First-principles data

Experiment gives PbTe (Fm-3m) a shear modulus of 21.1 GPa (300 K, from measured sound speeds, ultrasonic pulse-echo), a Young's modulus of 56.9 GPa, a C11 of 108 GPa (NaCl structure, single crystal, 298 K, ultrasonic), a C12 of 7.7 GPa (single crystal, 298 K, adiabatic) and a C44 of 13.43 GPa (altaite, 298 K). DFT (PBE) gives rock-salt PbTe in Fm-3m, no. 225 a G_VRH of 24.09 GPa, an E_Hill of 59.84 GPa, a stiffness matrix element C11 of 104.8 GPa, a stiffness matrix element C12 of 5.61 GPa and a stiffness matrix element C44 of 14.17 GPa. DFT (PBE) predicts that a nanosheet of SnSe (ε_biax = +1% in plane) (remark: doubtful: the k-points may have missed a band edge, or a crossing of bands) has a calculated E_g (direct) of 0.860 eV. MACE-MPA-0 (machine-learned potential) gives SnGe2SiO8 in C2/m, no. 12 an incompressibility of 212 GPa. PW91 gives SiGe in Pm, no. 6 (uniaxially strained by +0.8% along [010]) (remark: doubtful: the gap is so narrow that the bands may be inverted) an orientationally averaged effective hole mass (harmonic average) of 0.140 m0. DFT (PBEsol) predicts that In3Y2N5 in R-3m, no. 166 has a V/N of 13.2 Å^3/atom. Measurements on unstrained ZnGeN2 (Pna21) find a volume of 11.40 Å³/atom (diffraction). MACE-MPA-0 (machine-learned potential) predicts that ZnGeN2 in P21/c (-1.5% biaxial strain in the (001) plane) has a V/N of 12.2 Å^3/atom. GFN1-xTB (tight binding) gives Al2PAs in F-43m, no. 216 a minimum optical phonon frequency ω_min at the Γ point (imaginary modes negative) of 59.16 cm⁻¹. PET-OMat-S (machine-learned potential) predicts that Al2Ga3InN6 in P-4m2, no. 115 ((110) plane strained biaxially by -1.5%) (remark: without LO-TO splitting) has a maximum zone-center phonon frequency (no LO-TO splitting) of 760 cm⁻¹. WC gives alpha-AlH3 (at p = 4.5 GPa) (remark: without LO-TO splitting) a maximum zone-center phonon frequency (no LO-TO splitting) of 1903 cm⁻¹. DFT (PBE) gives CdZn4S4Te in R3m a lattice parameter along the a axis of 4.019 Å, a c of 49.56 Å, a ρ of 4.525 g cm⁻³, a mean NN distance of 2.407 Å, a shortest Zn–neighbor distance in the first coordination shell of 2.342 Å and a maximum first-shell Zn–neighbour separation r_max of 2.658 Å. r2SCAN meta-GGA predicts that W2GeSiO8 in C2/m, no. 12 has a calculated E_g of 0.00 eV. r2SCAN meta-GGA gives a nanosheet of Sb2SeTe2 a CBM effective mass of 0.15 m0. MACE-MPA-0 (machine-learned potential) predicts that rock-salt HfN in Fm-3m, no. 225 (remark: without LO-TO splitting) has a maximum zone-center phonon frequency (no LO-TO splitting) of 397 cm⁻¹. PBE+D3(BJ)-ATM predicts that α-NaOH in Cmcm has a CBM effective mass of 0.48 m0. PET-OMAD-S (machine-learned potential) predicts that Ga5SbAs6 in Pmm2, no. 25 has a V/N of 24.3 Å^3/atom. Experiment gives unstrained VCrO4 (Cmcm) a volume of 11.38 Å³/atom (diffraction). DFT (PBEsol) predicts that orthorhombic VCrO4 in Cmcm, no. 63 ((010) plane strained biaxially by +2.4%) (remark: not the ground state) has a V/N of 11.6 Å^3/atom.